Computed values

Within PBEsol, ordered PbHf0.5Ti0.5O3 (space group R3m) (ε_biax = +1% in the (11-20) plane) is found to have a harmonic mean of the directional hole effective masses of 0.607 m0, a strain energy Es of 1.686 meV atom⁻¹ and a ⟨σ∥⟩ (tension positive) of 2.293 GPa. Within HSE06@PBE, ordered Sn0.75Si0.25O2 (space group P3m1) is found to have a calculated bandgap of 3.57 eV. Within r2SCAN, SnCdSiGeO7 (space group P1) (uniaxial strain ∥ [010]: -2.4%) is found to have an electron effective mass of 0.32 m0. Al3PAs2 (space group P3m1) was studied in PBEsol, where its electron effective mass equals 0.31 m0. NiFe3N (space group Pm-3m) (uniaxial strain ∥ [110]: -1.5%) was studied in BLYP, where its density of states at the Fermi energy equals 0.941 states/eV per atom, its spin polarization near the Fermi level equals -52.72 % and its largest local magnetic moment (spin contribution) equals 2.301 μB. BaSiN2 (space group R3m) was studied in PBE+D3(BJ), where its harmonic mean of the directional hole effective masses equals 1.721 m0. Within optB86b-vdW, NbScSe4 (space group P-6m2) (ε_biax = +2.4% in the (0001) plane) is found to have a mean density of states in a window of roughly ±0.2 eV centred on EF of 1.183 states/eV per atom. L12 SnMg3 was studied in r2SCAN, where its mean density of states in a window of roughly ±0.2 eV centred on EF equals 0.372 states/eV per atom and its ⟨vF⟩ equals 9.827 10⁵ m/s. ScInN2 (space group P-3m1) was studied in HSEsol, where its calculated smallest valence-to-conduction band gap at the same k-point equals 2.083 eV. Within PBE, Cu3Au-type Zn3Ti is found to have a V/N of 15.0 Å^3/atom. As measured, Zn3Ti (Pm-3m) has a volume of 15.20 Å³/atom (diffraction). 4H-germanium (ε_biax = +3% in the (0001) plane) was studied in BLYP, where its strain energy Es equals 16.32 meV atom⁻¹ and its ⟨σ∥⟩ (tension positive) equals 3.232 GPa. Within B3LYP, In9Al2GaTe3Se9 (space group P31m) (+2% biaxial strain in the (0001) plane) is found to have a calculated bandgap of 1.18 eV. Within EAM (force field), NiW (space group R-3m) (remark: doubtful: the cell is unstable against strain in DFT) is found to have an elastic constant C44 of 42.17 GPa. A sheet of HfS2 (+2% uniaxial strain along a shortest lattice vector) was studied in PBEsol, where its calculated bandgap equals 1.19 eV. Within PET-OMAD-S (machine-learned potential), ordered GaAs0.625Sb0.375 (space group Cm) is found to have a V/N of 24.8 Å^3/atom. Ta2YLaO8 (space group P2) was studied in PBE, where its shortest O nearest-neighbour distance equals 1.884 angstrom and its maximum distance from O to its first-shell neighbors equals 2.192 angstrom.